Simulation summary

tetragonal La2ScAlO6 (I4/m), pressure: 4 GPa by DFT-r2SCAN => V/N 11.8 Å³ per atom
trigonal HfZrTaN3 (P3m1) by DFT-PBE => E_form -1.46 eV per atom
hexagonal Mo2GeSn (P-6m2), pressure: 4 GPa by DFT-PBE (remark: doubtful) => DOS at E_F 0.627 states/eV per atom, average v_F 2.803 10⁵ m/s
B20 cobalt monosilicide (P213), (001) plane strained biaxially by +1%, remaining dimensions unchanged by GFN1-xTB (tight binding) => energy relative to the unstrained structure 3.135 meV per atom, avg. in-plane stress (+ = tension) 4.205 GPa
hexagonal ZrNi3C4 (P63/m) by DFT-PBE => E_form 0.52 eV per atom
orthorhombic barium iron niobate (Ba2FeNbO6) (Amm2), (001) in-plane biaxial strain of -1.6% by SevenNet-0 (machine-learned potential) => V/N 13.8 Å³ per atom
CuAu-ordered InGaSb2, (001) in-plane biaxial strain of -0.5% by DFT (LDA) => V/N 30.2 Å³ per atom
hexagonal boron nitride by HSE06@PBE => calculated lowest direct band-gap energy E_dir 4.809 eV [measured: BN (hexagonal (layered), P63/mmc): smallest direct gap 6.42 eV (film, 300 K, photocurrent excitation spectroscopy)]
VW2Ge3Si3 (Cm) by DFT-PBE => DOS within ~0.2 eV of E_F 0.328 states/eV per atom
PbSi3C2Ge2 (Cmm2) by GFN1-xTB (tight binding) => V/N 17.3 Å³ per atom
IrPtCu6 (P-6m2) by MACE-MPA-0 (machine-learned potential) => lowest ω_opt(Γ) (< 0 if imaginary) 66.54 cm-1
MnCrS2Br2, two-dimensional crystal by AM05 => DOS within ~0.2 eV of E_F 0.425 states/eV per atom, spin polarization near the Fermi level 40.91 %, maximum atom-resolved spin moment 3.551 μ_B
galena (lead sulfide) (Fm-3m) by MS2 => V/N 26.2 Å³ per atom [measured: volume 25.91 Å³/atom (150 K, diffraction)]
orthorhombic Sn2FeNbO6 (Pmm2), +1.6% [010] uniaxial strain by DFT (LDA) => maximum atom-resolved spin moment 3.867 μ_B
monoclinic BiSb3SeTe5 (Cm) by PBE+D3(BJ) => unit-cell edge length a 15.13 Å, length of lattice vector b 4.215 Å, unit cell dimension c 9.601 Å, ρ_calc 7.026 g/cm³, nearest-neighbor distance averaged over all atoms 2.870 Å, conventional unit cell angle β 94.68 degrees
Pb2SnHgTe4 (P4/mmm) by DFT-PBEsol => c33 90.08 GPa, c44 8.64 GPa